First-principles data

compound & space group & system & theory & remark & result & lab value \\
\hline
cubic Te & Pm$\bar{3}$m, No. 221 & under biaxial strain of -2% in the (001) plane & GGA-PBE & - & volume 32 Å^3/atom & unstrained Te (P3121): volume = 33.99 Å³/atom (diffraction) \\
RbOH & Cmcm & +2% biaxial strain in the (001) plane & PBE0@PBE & - & calculated band gap E$_{g}$ 5.2 eV & - \\
spinel MgSc$_{2}$S$_{4}$ & - & - & GGA-PBEsol & - & lattice parameter along the a axis 10.58 Å; ρ 2.717 g cm⁻³; average nearest-neighbor distance ⟨d$_{NN}$⟩ 2.474 Å; minimum distance from Mg to its nearest neighbors 2.437 Å; longest Mg bond length in the first coordination shell 2.437 Å & a = 10.63 Å (spinel) \\
MgZn7O8 & Pm & +1.6% biaxial strain in the (010) plane, other dimensions held & GGA-PBE & - & average nearest-neighbor distance ⟨d$_{NN}$⟩ 2.019 Å; minimum distance from O to its nearest neighbors 2.000 Å; longest O bond length in the first coordination shell 2.039 Å & - \\
trigonal HfSnS$_{4}$ & P$\bar{3}$m1, No. 164 & - & PBE+D3(BJ) & without LO-TO splitting & highest Γ-point phonon frequency 356 cm-1 & - \\
HfTa4C5 & C2/m & +3% shear strain between [010] and [001] & LAK & - & density of states N(E) averaged over approximately E$_{F}$ ± 0.2 eV 0.256 states/eV per atom; E$_{strain}$ 8.184 meV per atom; shear stress 7.563 GPa & - \\
D022 NbPd$_{3}$ & I4/mmm, No. 139 & - & PET-OMat-S (machine-learned potential) & - & volume 16 Å^3/atom & volume = 15.01 Å³/atom (diffraction) \\
orthorhombic ZrTiH$_{2}$ & Pmmm, No. 47 & - & GGA-PBEsol & - & density of states N(E) averaged over approximately E$_{F}$ ± 0.2 eV 0.575 states/eV per atom; mean magnitude of the group velocity on the Fermi surface 2.908 10⁵ m/s & - \\
hexagonal Al$_{2}$SeS & P$\bar{6}$m2, No. 187 & under biaxial strain of -1.5% in the (0001) plane & LDA & - & calculated band gap E$_{g}$ 1.2 eV & - \\
Zn3S2Se & P3m1 & - & GGA-PBEsol & - & heat of formation -0.8 eV/atom & - \\
PdNi2Si3 & P4mm & +2% uniaxial strain along [100] & LDA & - & volume 12 Å^3/atom & - \\
trigonal Pb$_{6}$S$_{3}$SeTe$_{2}$ & P3m1, No. 156 & - & PET-OMat-S (machine-learned potential) & doubtful: it relaxed to a cell whose proportions differ from the given one's by over 8% & elastic constant C$_{11}$ 35.50 GPa; elastic constant C$_{12}$ 35.57 GPa; elastic constant C$_{13}$ 22.18 GPa; elastic constant C$_{33}$ 25.28 GPa; elastic constant C$_{44}$ 6.97 GPa & - \\
monoclinic PtPd$_{2}$NiSi$_{4}$ & Pm, No. 6 & under biaxial strain of -2% in the (010) plane & GGA-PBEsol & - & longest Ni bond length in the first coordination shell 2.809 Å; lattice strain perpendicular to the (010) planes 2.677 % & - \\
orthorhombic PtSi & Pnma & -0.75% biaxial strain in the (010) plane & r²SCAN & - & longest Pt bond length in the first coordination shell 2.925 Å; lattice strain perpendicular to the (010) planes 0.888 % & - \\
CaCO3 & Pnma & - & GGA-PBE & - & heat of formation -2.3 eV/atom & formation enthalpy = -1207 kJ/mol (BaCO3 type, 298 K) \\
YSc2GaN4 & R3m & R3m order with 30% unlike pairs & SevenNet-l3i5 (machine-learned potential) & - & heat of formation -1.4 eV/atom & - \\